| Formula | Symmetry | Case | Theory | Result | measured |
|---|---|---|---|---|---|
| tetragonal SnIn$_2$MgN$_4$ | I$\bar{4}$2m | - | r2SCAN+D3(BJ)-ATM | minimum optical phonon frequency ω$_{min}$ at the Γ point (imaginary modes negative) 137.8 cm⁻¹ | - |
| VNi | P4/mmm | - | DFT (PBEsol) | minimum optical phonon frequency ω$_{min}$ at the Γ point (imaginary modes negative) 205.6 cm⁻¹ | - |
| tetragonal AlGa$_2$As$_3$ | I$\bar{4}$m2 | under biaxial strain of -1% in the (001) plane | DFT (PBEsol) | minimum optical phonon frequency ω$_{min}$ at the Γ point (imaginary modes negative) 69.45 cm⁻¹; mean κ$_{lat}$ (T = 300 K) 30.86 W m⁻¹ K⁻¹; lattice contribution to the thermal conductivity normal to the c axis at room temperature 33.00 W m⁻¹ K⁻¹; mean κ$_{lat}$ of the monoisotopic crystal at room temperature 31.27 W m⁻¹ K⁻¹ | - |
| D022-Al$_3$Mg | - | - | DFT (r2SCAN) | minimum optical phonon frequency ω$_{min}$ at the Γ point (imaginary modes negative) 188.3 cm⁻¹ | - |
| CoPd7 | I4/mmm | - | EAM (force field) | minimum optical phonon frequency ω$_{min}$ at the Γ point (imaginary modes negative) 98.61 cm⁻¹ | - |
| rhombohedral ordered BeS$_{0.2}$Te$_{0.8}$ | R3m | under biaxial strain of -1% in the (10$\bar{1}$0) plane | DFT (r2SCAN) | minimum optical phonon frequency ω$_{min}$ at the Γ point (imaginary modes negative) 50.30 cm⁻¹ | - |
| wolframite-type GaTaO4 | P2/c | +2.4% biaxial strain in the (001) plane, other dimensions held | MACE-MPA-0+D3(BJ) (machine-learned potential) | minimum optical phonon frequency ω$_{min}$ at the Γ point (imaginary modes negative) 94.91 cm⁻¹ | - |
| SrMoO4 | I41/amd | - | DFT (PBEsol) | minimum optical phonon frequency ω$_{min}$ at the Γ point (imaginary modes negative) 64.15 cm⁻¹; mean κ$_{lat}$ (T = 300 K) 3.211 W m⁻¹ K⁻¹; lattice contribution to the thermal conductivity normal to the c axis at room temperature 2.804 W m⁻¹ K⁻¹; κ$_{ph}$ ∥ c at room temperature 4.027 W m⁻¹ K⁻¹; mean κ$_{lat}$ of the monoisotopic crystal at room temperature 3.226 W m⁻¹ K⁻¹ | SrMoO4 (I41/a): thermal conductivity 4.2 W/(m K) (in the basal plane, 300 K); SrMoO4 (tetragonal, I41/a): thermal conductivity 4.2 W/(m K) (single crystal, along c, 300 K) |